AgBi6O4(PO4)4 in P-1; r²SCAN; theoretical band gap Eg 0.74 eV
InUCl5 in C2/c; HSE06; theoretical band gap Eg 2.95 eV
triclinic C₁₆H₂₀Mo₆N₆O₂₂Zn in P1̄, triclinic; HSE06; theoretical band gap Eg 3.60 eV
hexagonal Al₅C₃N in P6₃/mmc, hexagonal; GW (G0W0 from r2SCAN); theoretical band gap Eg 2.66 eV [measured: Al5C3N (alloy, P63/mmc): band gap 2.2 eV]
orthorhombic Cs₂CrBrCl₅ in Fmm2, orthorhombic; HSE06; theoretical band gap Eg 0.26 eV
Li4Ba3Si2N6 in C2/m; r²SCAN; theoretical band gap Eg 2.02 eV
rhombohedral CsZn₂In₂F₇ in R32, rhombohedral; HSE06; theoretical band gap Eg 2.23 eV
tetragonal Bi₂ScO₄I in P4/mmm, tetragonal; HSE06; theoretical band gap Eg 2.34 eV
BaCaInGa in F-43m; r²SCAN; theoretical band gap Eg 0.00 eV
orthorhombic Y₁₁Rh₄Zn₉ in Cmmm, orthorhombic; r²SCAN; theoretical band gap Eg 0.00 eV
trigonal CmCuZnAs₂ in P3m1, trigonal; HSE06; theoretical band gap Eg 0.00 eV
NaBa4Re3O12 in Im-3m; HSE06; theoretical band gap Eg 1.57 eV